AlRb₂H₅ (space group P4/mmm, No. 123); PBEsol; static k value 7.0
Zn₃Hg₂MgS₆ (space group Cm, No. 8); PBEsol (remark: doubtful); static k value 11.1
CsK2Br3 (space group I4/mmm); r²SCAN; static k value 6.1
CaRbCsCl₄ (space group I4mm, No. 107), -2.4% biaxial strain in the (001) plane; r²SCAN; static k value 8.6
Al₂Bi₂SrO₇ (space group R32, No. 155); r²SCAN; static k value 11.7
palladium tetrafluoride (space group Fdd2, No. 43), +1.6% biaxial strain in the (001) plane; r2SCAN+D3(BJ)-ATM (remark: doubtful); static k value 5.1
AuGeAs (space group R3m, No. 160); PBEsol (remark: doubtful); static k value 15.0
BaCF (space group C2/m, No. 12), +2.4% biaxial strain in the (001) plane, other dimensions held; PBEsol; static k value 10.2
germanium oxide (space group Ima2, No. 46), +2% uniaxial strain along [100], other dimensions held; r²SCAN; static k value 4.1; vs measured: unstrained GeO2 (P42/mnm): static permittivity 14.5 (single crystal, in the basal plane, infrared reflectance)
ZnY₂GeN₄ (space group I-4, No. 82); r2SCAN+D3(BJ)-ATM; static k value 12.1
half-Heusler IrNbGe (space group F-43m, No. 216); PBEsol (remark: doubtful); static k value 30.3
In₂LaNaCl₆ (space group R3, No. 146); PBEsol; static k value 14.2